According to PBEsol, LiScTe₄ [P2₁/c, No. 14] (shear strain of +2.25% between the [010] and [001] directions) has an average nearest-neighbor distance of 2.817 Å, a min. Li–1NN distance of 2.860 Å and a longest center-to-vertex distance in the Li coordination polyhedron of 2.954 Å.
At the rev-vdW-DF2 level, FeVN₂Cl₂ [P-6m2, No. 187] (+2% axial strain in the [1-100] direction) shows an average lateral strain of -0.555 %.
According to SCAN, La2AsO2 [I4/mmm] (remark: doubtful) has an electronic density of states near the Fermi level (within about 0.2 eV) of 0.210 states/eV per atom.
According to HSE06@PBE, Zn₃SSeTe [P3m1, No. 156] (+1.5% biaxial (0001) strain at constant perpendicular cell length) has a calculated E_g (direct) of 1.076 eV.
According to PBE, Cd5ZnS5Se [P3m1] (at 1.5 GPa) has a calculated VBM–CBM gap of 0.75 eV.
At the PBEsol level, Cd₃BiO₈ [R-3m, No. 166] (remark: doubtful) shows an electronic density of states near the Fermi level (within about 0.4 eV) of 1.223 states/eV per atom.
At the PBEsol level, BaPbZr₂O₆ [Pmm2, No. 25] shows a Debye temperature from elastic constants of 433.3 K.
At the RPBE level, GaB₅N₃As₃ [P-6m2, No. 187] shows a direction-averaged hole mass m_h (harmonic mean) of 0.186 mₑ.
According to r2SCAN+D3(BJ), phosphorus pentafluoride [P6₃/mmc, No. 194] (in the unit cell of AsF₅) has an average nearest-neighbor distance of 1.559 Å and a mean bond length between the P site and its 5 nearest neighbours of 1.562 Å.
According to MACE-MPA-0 (machine-learned potential), Y₂TeO₆ [R-3, No. 148] has an enthalpy of formation of -2.60 eV per atom.
At the PET-OMAD-S (machine-learned potential) level, Pb₂ZrHfO₆ [P4/mmm, No. 123] (at p = 3 GPa) shows an atomic volume of 13.8 A^3/atom.
At the MACE-MPA-0 (machine-learned potential) level, Cu₂GaAl₂ [P3m1, No. 156] (at p = 4 GPa) shows an atomic volume of 14.4 A^3/atom.
According to PBE, L21 TaFe₂Al has a bulk modulus of 222 GPa.
According to B3LYP, MgS [P63mc] (+1% biaxial strain in the (0001) plane) has a calculated VBM–CBM gap of 4.87 eV.
At the PBEsol+D3 level, Cd₇HgSe₈ [Cm, No. 8] shows a direction-averaged hole mass m_h (harmonic mean) of 0.153 mₑ.
According to r2SCAN+D3(BJ), Al₂PAs [R3m, No. 160] (+2% (0001) biaxial strain) has an atomic volume of 22.1 A^3/atom.
In the lab, ZrSiO4 (I41/amd) shows a volume of 10.95 Å³/atom (diffraction). At the PBEsol level, zirconium silicate [Pmc2₁, No. 26] shows an atomic volume of 17.1 A^3/atom.
According to r²SCAN, Pb₂ZrTaO₆ [P4/mmm, No. 123] (in the unit cell of Ba₂ZrTaO₆) has a calculated VBM–CBM gap of 0.00 eV.
At the r2SCAN+D3(BJ) level, GaAl2SbAs2 [I-4m2] (at 4 GPa) shows an effective mass of electrons of 0.35 mₑ.
According to r2SCAN+D3(BJ), NbMoO₄ [Cmmm, No. 65] (remark: doubtful: it includes the strain energy of another functional's geometry) has an enthalpy of formation of -2.35 eV per atom.
At the PBE+D3(BJ) level, TiSnS₄ [P2/m, No. 10] (at p = 4 GPa) shows an atomic volume of 18.8 A^3/atom.
At the PBEsol level, ScH2F [P4/mmm] shows a direction-averaged hole mass m_h (harmonic mean) of 0.641 mₑ.
At the PET-MAD-S 1.6 (machine-learned potential) level, InAsS2 [P-6m2] (remark: without LO-TO splitting) shows a highest Γ-point phonon frequency of 334 cm-1.
According to SevenNet-l3i5 (machine-learned potential), Pb₂GeSiO₈ [Pmmm, No. 47] has a bulk modulus of 151 GPa.
At the LDA (VWN) level, CaAu₂Cd [Fm-3m, No. 225] shows a calculated VBM–CBM gap of 0.00 eV.
According to optB86b-vdW, Nb₄WCN₄ [R3m, No. 160] has an electronic density of states near the Fermi level (within about 0.2 eV) of 0.439 states/eV per atom.
At the B3LYP level, LaTi₂TaO₈ [I-4m2, No. 119] shows a calculated E_g (direct) of 4.349 eV.
At the r2SCAN+rVV10 level, WMo₃Se₈ [Pmm2, No. 25] (+0.75% (010) biaxial strain) shows a lattice constant a of 3.335 Å, a unit cell dimension b of 13.07 Å, a unit-cell parameter c of 5.778 Å, a crystal density of 7.277 g/cm3, an average nearest-neighbor distance of 2.536 Å and a min. W–1NN distance of 2.533 Å.
Experimentally, Pd (fcc, Fm-3m) has a bulk modulus of 180.8 GPa. According to PBEsol, hcp palladium has a bulk modulus of 202 GPa.
Measurements on Ga2AlN3 (alloy, P63mc) find a band gap of 4.09 eV (film, photoluminescence peak). At the HSE06@PBE level, Ga₂AlN₃ [Immm, No. 71] ([100] axis strained by -3%, remaining dimensions unchanged) shows a calculated VBM–CBM gap of 2.55 eV.
At the AM05 level, RbLuSn₂O₆ [Amm2, No. 38] (at p = 1.5 GPa) shows a calculated E_g (direct) of 1.449 eV.
Experiment gives unstrained MnS2 (Pa-3) an ordered moment of 5 μB (for Mn, 4.2 K). According to RPBE, MnS2 [Pnnm] (+1.5% biaxial strain in the (001) plane) has a maximum site-projected spin moment of 1.364 Bohr magnetons.